DFT results

rev-vdW-DF2 gives BSb in F-43m a volume of 18 Å³ per atom.

LDA predicts that YGa in No. 63 has a formation enthalpy of -0.7 eV atom⁻¹. Experimentally, YGa (Cmcm) has a formation enthalpy of -140 kJ/mol (powder, high-temperature direct synthesis calorimetry).